{"compound": "Bi1 F6 Ru1", "space_group": "R-3", "system": "Ti at the Ru position, 1 in 4", "method": "DFT-r2SCAN", "remark": "doubtful: the moment doesn't fit the electron count, so bands are partly filled on this k-mesh", "net spin magnetization integrated over the cell [μB]": 2.911, "highest spin moment of any atom [μB]": 0.601}
{"compound": "S4 Sb4 Se4 Si1", "space_group": "Imm2", "method": "WC", "V/N [A^3/atom]": 27}
{"compound": "AlB2-type MgB2", "space_group": "P6/mmm", "system": "Be substituting for Mg, 1 in 24", "method": "DFT-r2SCAN", "N(E) within ~0.4 eV of EF [states/eV per atom]": 0.204}
{"compound": "O8 Si1 Ti2 Zr1", "space_group": "Cmmm", "system": "neutral Si-on-Zr antisite, 48-atom cell", "method": "DFT-HSE06", "theoretical largest eigenvalue gap in the neighborhood of the Fermi level [eV]": 3.253, "theoretical electronic gap between occupied and empty levels [eV]": 3.253}
{"compound": "Ca2 Sr1 Zn2(100) slab", "space_group": "Cmmm", "system": "8.8 Å film", "method": "r2SCAN+SOC", "WF [eV]": 2.8}
{"compound": "Al3 In2 N8 Sc3", "space_group": "R3m", "system": "Cd at the In position (site 2 of 2), 25% Cd", "method": "optB86b-vdW", "remark": "doubtful", "net spin magnetization integrated over the cell [μB]": 0.433, "highest spin moment of any atom [μB]": 0.256}
{"compound": "Ta2Te3", "system": "Cl substituting for Te (site 2 of 3) in a sheet, 1 in 18", "method": "DFT-PBEsol", "substitutional energy [eV]": -1.1}
{"compound": "HfNb2Ge", "space_group": "Cmcm", "method": "PET-OMat-S (machine-learned potential)", "VRH shear modulus G [GPa]": 54.68, "isotropic Young's modulus in the Voigt–Reuss–Hill (VRH) scheme [GPa]": 146.7, "VRH Poisson's ratio": 0.342, "longitudinal wave velocity of the polycrystalline aggregate [km s⁻¹]": 4.816, "polycrystalline shear wave velocity [km s⁻¹]": 2.363, "θD from the mean sound velocity [K]": 298.6}
{"compound": "NiAs-type AuSn", "system": "Si at the Sn position, 4.17% Si", "method": "MS1", "remark": "doubtful", "N(E) within ~0.4 eV of EF [states/eV per atom]": 0.413}
{"compound": "Ba1 Bi1 H1 Mg1", "space_group": "P3m1", "system": "neutral H vacancy, 32-atom cell", "method": "DFT-r2SCAN", "net spin magnetization integrated over the cell [μB]": 1, "highest spin moment of any atom [μB]": 0.118}
{"compound": "Ti2NbIn", "space_group": "Cmcm", "system": "(001) surface, 7.1 Å film", "method": "DFT-PBEsol", "surface energy [J m⁻²]": 2.0}
{"compound": "Sn3Sb2As", "space_group": "I4/mmm", "system": "(100) surface, 8.5 Å film", "method": "DFT-HSE06", "WF [eV]": 4.9}
{"compound": "Au3 Sr1(11-20) slab", "space_group": "R-3m", "system": "9.3 Å film", "method": "DFT-PBEsol", "theoretical band gap [eV]": 0.0}
{"compound": "Au1 Sb3 Sn4", "space_group": "Pmn2_1", "method": "DFT-PBEsol", "lowest zone-centre optic mode frequency (negative when imaginary) [1/cm]": 19.49}
{"compound": "Ga1 Pd1 Sc1(10-10) slab", "space_group": "P-62m", "system": "18.9 Å film", "method": "TASK", "WF [eV]": 3.3}
{"compound": "MgAg2GeS4", "space_group": "I-4", "method": "vdW-DF3-opt2", "remark": "doubtful: it includes the strain energy of another functional's geometry", "heat of formation [eV atom⁻¹]": -0.6}
{"compound": "Al1 In4 P2 Sb3(010) slab", "space_group": "Cm", "system": "4.4 Å film", "method": "DFT-HSE06", "mean nearest-neighbor separation [Å]": 2.524, "separation of the film's two opposite outermost atomic planes [Å]": 3.356, "shortest nearest-neighbor distance [Å]": 2.287}
{"compound": "O6 Ti2 V1", "space_group": "Pnnm", "method": "DFT-HSE06", "total magnetic moment per atom [μ_B/atom]": 0.1}
{"compound": "Ba1 O12 W4", "space_group": "Im-3m", "system": "Mo at the W position, 1 in 8", "method": "rev-vdW-DF2", "remark": "doubtful: it includes the strain energy of another functional's geometry", "substitutional energy [eV]": 0.6}
{"compound": "C4 Ta2 Ti1 W1(100) slab", "space_group": "I-4m2", "system": "11.0 Å film", "method": "DFT-r2SCAN", "surface energy [J m⁻²]": 1.6}
{"compound": "dititanium nitride(10-11) slab", "space_group": "P-31m", "system": "9.7 Å film", "method": "DFT-r2SCAN", "WF [eV]": 3.0}
{"compound": "As2 Ge1 Te4", "space_group": "R-3m", "system": "I at the Te position (6-fold site), 1 in 16", "method": "DFT-HSE06", "remark": "doubtful: it includes the strain energy of another functional's geometry", "substitutional energy [eV]": 0.4}
{"compound": "thortveitite-type Mn2P2O7", "space_group": "C2/m", "method": "mBEEF", "remark": "not the ground state", "highest spin moment of any atom [μB]": 4.614}
{"compound": "As1 Ca1 La1 Se1", "space_group": "R3m", "method": "SevenNet-l3i5 (machine-learned potential)", "V/N [A^3/atom]": 28}
{"compound": "ZrNi2Si2", "space_group": "P4/nmm", "method": "WC", "remark": "doubtful: it includes the strain energy of another functional's geometry", "heat of formation [eV atom⁻¹]": -0.9}
{"compound": "NiF2", "space_group": "Cmmm", "method": "DFT-r2SCAN", "lattice parameter a [Å]": 6.568, "unit-cell edge length b [Å]": 6.569, "length of lattice vector c [Å]": 3.062}
{"compound": "K2LiInAs2", "space_group": "Cmce", "method": "PET-MAD-S 1.6 (machine-learned potential)", "heat of formation [eV atom⁻¹]": -0.7}
{"compound": "Mg5 O6 V1(010) slab", "space_group": "C2/m", "system": "4.5 Å film", "method": "LDA+U", "total magnetic moment per atom [μ_B/atom]": 0.2}
{"compound": "Hf5 N6 Ti1", "space_group": "P-6m2", "system": "Zr at the Ti position, 1 in 4", "method": "DFT-HSE06", "substitutional energy [eV]": -0.5}
{"compound": "N2 Rb1 V1", "space_group": "Fd-3m", "system": "Nb at the vanadium position, 25% Nb", "method": "DFT-HSE06", "lattice parameter a [Å]": 8.360, "avg. dopant–NN distance (4 neighbors) [Å]": 1.905, "change in cell volume per atom [%]": 5.809}
{"compound": "Ni4 O8 Sr1", "space_group": "R-3m", "system": "Mg at the Ni position (site 1 of 2), 6.25% Mg", "method": "PBEsol+DMFT", "largest lasting magnetic moment of any d shell in the paramagnetic regime [μB]": 1.647, "largest equal-time local magnetic moment of any d shell [μB]": 1.750}
{"compound": "Cd1 Ge1 Se4 Tl2(001) slab", "space_group": "I-42m", "system": "6.7 Å film", "method": "DFT-HSE06", "theoretical band gap [eV]": 0.6, "experimental value": "bulk Cd1 Ge1 Se4 Tl2 (I-42m): band gap 1.52 eV (polycrystal, 300 K, optical absorption)"}